DFT results

Calculations on FeSi-type RuSi (uniaxial [110] strain of +0.8%) with DFT (LDA) yield a calculated E_g of 0.17 eV. Experimentally, unstrained RuSi (P213) has a band gap of 0.31 eV (activated resistivity). Calculations on tetragonal Ga5Mn2Sc [I4/mmm, tetragonal] (AFM, alternating (101) planes) with DFT-PBEsol yield an average DOS within approximately ±0.4 eV of the Fermi level of 0.738 states/eV per atom, a maximum local spin moment of 2.322 μ_B and an energy relative to the FM-initialized state of 223.9 meV per Mn atom.